DFT results

## Mg2HgS3 [No. 43], (010)-oriented surface
DFT (r2SCAN) results
IP: 6.5 eV

## Si2BAs [I-42d], interstitial Co
the study of a defect (r2SCAN, against HSE06's band edges) results
formation energy of the defect with the Fermi level at mid-gap, under growth conditions that favour it: 2.84 eV
formation energy of the interstitial with the Fermi level at midgap, referenced to the pure element: 1.63 eV

## Zr7Pd16Ga8Sb [No. 225]
DFT-PBEsol results
formation energy: -0.7 eV/atom

## marcasite-type NiSe2
DFT (r2SCAN) results
shear modulus: 49 GPa
elastic modulus: 122 GPa

## Pt4AlGe3 [No. 8], (100)-oriented surface
DFT (r2SCAN) results
γ_surf: 1.0 J/m^2

## CsEuAsS3 [No. 14]
hybrid DFT (HSE06) results
calculated bandgap energy: 2.0 eV
experiment: band gap = 2.0 eV

## SrZnF4 [No. 88]
hybrid DFT (HSE06) results
calculated bandgap energy: 7.7 eV

## Ti8ON3 [Cmmm], neutral N vacancy
DFT (r2SCAN) results
vacancy-induced Δμ_tot: 0.00 μ_B

## La4Ti3O12 [R-3]
DFT (r2SCAN) results
atomic volume: 12 Å³ per atom
experiment: volume = 12.33 Å³/atom (diffraction)

## Ag2CdSiS4 [I-42m], (001) surface
r2SCAN+rVV10 results
IP: 5.3 eV

## orthorhombic MgSnN2
r2SCAN, with the LDA for the positron results
perfect-crystal positron annihilation lifetime: 173 ps

## GaAsSe3 [No. 36]
r2SCAN+rVV10 results
formation energy: -0.4 eV/atom

## Sr2GeSe4 [No. 11]
G0W0 with spin-orbit coupling results
calculated bandgap energy: 2.9 eV
experiment: Sr2GeSe4 (Ama2): band gap = 2.0 eV (optical)

## Pt7Sn8TcS8 [No. 1]
hybrid DFT (HSE06) results
calculated bandgap energy: 0.7 eV

## DyHfF7 [No. 4]
DFT (r2SCAN) results
ECS flatness: 1.662
area fraction of the dominant facet family in the Wulff shape: 46 %
mean specific surface energy of the Wulff polyhedron: 0.50 J/m^2

## Na15Pt8InH16F64 [No. 5]
hybrid DFT (HSE06) results
calculated band gap with SOC: 2.06 eV

## Zn3BeS4 [No. 160], Li at an interstitial site
r2SCAN, against HSE06's band edges results
donor level below the CBM: 0.65 eV
acceptor level above the VBM: 3.17 eV
min(E_T − E_V, E_C − E_T) for the deepest defect level: 0.65 eV

## MnV15Si8O56 [R3]
DFT (r2SCAN) results
atomic volume: 13 Å³ per atom

## Ag2SnTe2S [Cmc21], interstitial Cu
the study of a defect (r2SCAN+rVV10, against HSE06's band edges) results
formation energy of the defect with the Fermi level at mid-gap, under growth conditions that favour it: 0.74 eV
formation energy of the interstitial with the Fermi level at midgap, referenced to the pure element: 0.37 eV

## Rh16W7O42(SO6) [No. 69], (111)-oriented surface
DFT (r2SCAN) results
γ_surf: 1.5 J/m^2

## CuAsTe [No. 62], (011)-oriented surface
DFT (r2SCAN) results
γ_surf: 0.3 J/m^2

## Ca2PbO4 [No. 55]
hybrid DFT (HSE06) results
calculated bandgap energy: 2.8 eV
experiment: band gap = 2.94 eV (orthorhombic, powder)

## TaIrZn [No. 63]
DFT (r2SCAN) results
crystal density: 15.49 g/cm3
formation energy with respect to competing phases: -7 meV/atom
cohesive energy: 6.02 eV/atom
N(E_F): 0.41 per eV per atom

## YCoW2O8 [No. 1]
r2SCAN+U results
remark: the magnetic order is undecided
largest local moment: 2.57 μ_B
μ_0M_s: 0.16 T
FM stabilisation energy against the most favourable competing order: 0.0 meV per magnetic atom

## Ge2Te3 [P-1], neutral Ge vacancy
r2SCAN+rVV10 results
vacancy-induced Δμ_tot: 0.00 μ_B

## LaY2Ge4 [No. 71]
DFT (r2SCAN) results
formation energy: -0.9 eV/atom

## Cs8Sm7YGe8Se32 [No. 1]
HSEsol results
formation energy: -1.3 eV/atom

## rock-salt ZrC, dilute Ta impurity
DFT (r2SCAN) results
enthalpy of dissolution per Ta atom: -1.80 eV
dissolution energy of tantalum at saturation: -0.08 eV
volume change per Ta solute atom: -4.8 Å³

## Zn2In2O5 [No. 160]
DFT (r2SCAN) results
electronic part of the relative permittivity at the r²SCAN level: 4.44

## Ti2FeRu4RhB2 [P4/mbm]
DFT (r2SCAN) results
atomic volume: 12 Å³ per atom

## SrNi2(PO4)2 [P-1]
r2SCAN+U results
calculated bandgap energy: 3.7 eV

## 1T-TaTe2 [No. 164]
rev-vdW-DF2 results
atomic volume: 27 Å³ per atom
experiment: TaTe2 (C2/m): volume = 26.32 Å³/atom (diffraction)